We ran r²SCAN on lithium octasulfide (LiS4) [C2] and found that its mass density is 1.74 g cm⁻³, its E_compound − E_competing phases is 69 meV/atom and its cohesive energy (E_coh) is 3.06 eV atom⁻¹.
We ran r²SCAN on 1T-titanium(IV) sulfide [P-3m1] and found that its ε_∞ (r2SCAN) is 16.10. In the lab, it shows an electronic permittivity of 13.7 (in the basal plane, infrared reflectivity).
We ran r2SCAN+U on Co9O10 [P2] and found that its calculated band gap E_g is 1.18 eV.
We ran r²SCAN on dinickel silicide (Ni2Si) [I4/mmm] and found that its net spin moment is 0.00 μB per atom.
When Ba2CuO2Cl2 [I4/mmm] is calculated with r2SCAN+rVV10, the calculated band gap E_g is 0.42 eV.
When Ta6SnSb [Pm-3] is calculated with GGA-PBE, the mass density is 14.72 g cm⁻³, the cohesive energy (E_coh) is 6.90 eV atom⁻¹ and the DOS(E_F) is 0.83 per eV per atom.
When rhombohedral cobalt hexafluorozirconate is calculated with r²SCAN, the atomic volume is 15.0 Å^3/atom. Experiment gives it a volume of 15.07 Å³/atom (diffraction).
When NH4Cl5 [Imm2] is calculated with r2SCAN+D4, the atomic volume is 19.9 Å^3/atom.
When V2MoO6 [P42/mnm] is calculated with r2SCAN+U, the net spin moment is 0.44 μB per atom.
When Mo2Ni3Si [R-3m] is calculated with r²SCAN, the maximum magnetic moment on an individual atom is 0.36 μB, the saturation magnetization is 0.19 T, the unsigned degree of spin polarisation at E_F is 7 % and the energy change from FM to the most stable non-FM ordering is 5 meV per magnetic atom.
We ran an independent-particle absorption spectrum (r2SCAN, shifted to HSE06's gap) on lithium metaborate (LiBO2) [Pna21] (gap: HSE06, wavelength: 589, thickness: 500) and found that its calculated offset of the absorption edge above E_g is 0.47 eV, its spread in the absorption edge across light polarizations is 0.31 eV, its linear absorption coefficient at a wavelength of 589 nm is 0.00 per μm, its maximum theoretical power conversion efficiency (PCE) of a solar absorber layer 500 nm thick is 0.0 %, its refractive index at a wavelength of 589 nm is 1.65 and its birefringence at 589 nm is 0.004.
When K2V4O9 [I-4] is calculated with r2SCAN+U, the mass density is 3.22 g cm⁻³ and the E_compound − E_competing phases is 108 meV/atom.
We ran r2SCAN+U+rVV10 on Cs3Mn2F9 [C2] and found that its atomic volume is 18.2 Å^3/atom.
We ran HSE on NaCd4As3 [R-3m] and found that its ΔE_f is -0.28 eV atom⁻¹.
When Rb2ScF5 [P4/mmm] is calculated with r²SCAN, the calculated band gap E_g is 7.24 eV.
When K2PdI2Br4 [Imm2] is calculated with HSE, the calculated band gap E_g is 0.55 eV.
When hexagonal Gd2O3 [P-3m1] is calculated with r²SCAN, the maximum magnetic moment on an individual atom is 6.83 μB, the saturation magnetization is 0.00 T and the energy change from FM to the most stable non-FM ordering is -5 meV per magnetic atom.
When Ba2Bi2O5 [P21/m] is calculated with GGA-PBE, the mass density is 6.37 g cm⁻³, the E_compound − E_competing phases is -56 meV/atom and the cohesive energy (E_coh) is 4.65 eV atom⁻¹.
When CdPdCl6 [R3] is calculated with r2SCAN+rVV10, the ΔE_f is -0.92 eV atom⁻¹.
When K2Tl3I7 [P2/m] is calculated with r2SCAN+rVV10, the mass density is 4.94 g cm⁻³, the E_compound − E_competing phases is 26 meV/atom and the cohesive energy (E_coh) is 2.50 eV atom⁻¹.
When SrCu2O4 [Fmmm] (treated as non-magnetic) is calculated with r²SCAN, the B_0 is 79 GPa.
When CuSiO2F2 [P21/m] is calculated with r2SCAN+rVV10, the B_0 is 38 GPa.
We ran r2SCAN+rVV10 on caesium niobate (CsNbO3) [P4mm] and found that its mass density is 5.14 g cm⁻³ and its cohesive energy (E_coh) is 5.95 eV atom⁻¹.
We ran r²SCAN on Tc2OsC [P3m1] and found that its net spin moment is 0.00 μB per atom.